Benchmark for C10H16Ag2I4N4 (P-1)

Volume. Calculations give 13.2 Å³/atom with r2SCAN+rVV10. Experiment gives 13.15 Å³/atom (293 K, diffraction).